Computed values

PBEsol gives Ta7Pt6 intermetallic (R-3m, No. 166) (-1% uniaxial strain along [11-20]) a volume per atom of 16 Å3/atom. HSE06 predicts that Sr2Ir intermetallic (Fm-3m, No. 225) has a volume per atom of 32 Å3/atom. PBEsol gives SbSO (I4/mmm, No. 139) (at 4 GPa) a volume per atom of 16 Å3/atom. PET-OMat-S (machine-learned potential) gives Co3PtCu4 intermetallic (P2/m, No. 10) (+0.8% biaxial strain in the (001) plane) a volume per atom of 12 Å3/atom. PBEsol predicts that the silver magnesium tin sulfide Ag2MgSnS4 (I-42m, No. 121) has a volume per atom of 23 Å3/atom. CHGNet 0.3.0 (machine-learned potential) predicts that ordered NbMo2.5W2.5 (P2/c, No. 13) (+1% biaxial strain in the (001) plane) has a volume per atom of 16 Å3/atom. TM gives Ta (Fd-3m) a volume per atom of 18 Å3/atom. In the lab, Ta (P-421m) shows a volume of 18.44 Å³/atom (295 K, diffraction). PET-MAD-S 1.6 (machine-learned potential) predicts that B5N4Sb (Imm2, No. 44) has a volume per atom of 8 Å3/atom. optB88-vdW gives B2 IrAl (Pm-3m, No. 221) a volume per atom of 14 Å3/atom. PBEsol gives Ag2AsOF5 (Imm2) a volume per atom of 17 Å3/atom. SG4 gives the calcium copper oxide CaCu2O3 (Pmmn, No. 59) (-1.5% uniaxial strain along [100]) a volume per atom of 12 Å3/atom. r²SCAN predicts that the cesium copper thallium fluoride Cs2CuTlF6 (Fm-3m, No. 225) has a volume per atom of 18 Å3/atom. PET-OMat-S (machine-learned potential) predicts that Ga6PAs5 (Cm, No. 8) (-1% biaxial strain in the (010) plane) has a volume per atom of 23 Å3/atom. SevenNet-0 (machine-learned potential) predicts that the hafnium niobium ruthenium nitride Hf2Nb3RuN6 (Amm2, No. 38) has a volume per atom of 11 Å3/atom. r²SCAN gives TiBi2 (Pnma) a volume per atom of 25 Å3/atom. GFN1-xTB (tight binding) gives Al4PAs3 (Amm2) a volume per atom of 22 Å3/atom.